crystal; symmetry; system; theory; remark; result; lab value
Cu2GaBTe4; I-4; -0.5% uniaxial strain along [100]; PBEsol; -; frequency of the lowest Γ-point optical mode (negative values denote imaginary frequencies) 59.08 1/cm; -
LiHg2BSe4; I-4; +3% biaxial strain in the (001) plane, other dimensions held; r2SCAN; -; "strain energy per atom 13.71 meV atom⁻¹; average in-plane stress (tensile positive) 2.955 GPa"; -
ilmenite-type MgGeO3; R-3; -; r2SCAN; -; cell volume per atom 10 A^3/atom; volume 9.67 Å³/atom (diffraction)
BaIrCl₆; R3̄m; -; v2-sregTM; -; "N(E) within ~0.2 eV of E_F 0.548 states/eV per atom; spin polarisation in the vicinity of the Fermi level -74.39 %; maximum spin magnetic moment on a single atom 0.559 Bohr magnetons"; -
NaTlSeTe; I212121; -; PBEsol; -; "transverse acoustic velocity v_T in polycrystalline form 0.954 km/s; θ_D from the mean sound velocity 98.32 K"; -
GeP₂; Pa3̄; -; PBEsol; without LO-TO splitting; ω_max(Γ) 471 1/cm; -
ZnAlSbTe; R3m; -; PET-OMAD-S+D3(BJ) (machine-learned potential); -; frequency of the lowest Γ-point optical mode (negative values denote imaginary frequencies) 42.87 1/cm; -
ringwoodite (Mg₂SiO₄); -; (001)-plane biaxial strain: -2.4%; r2SCAN; without LO-TO splitting; ω_max(Γ) 863 1/cm; unstrained Mg2SiO4 (Fd-3m): highest zone-centre phonon 834 cm⁻¹ (Raman)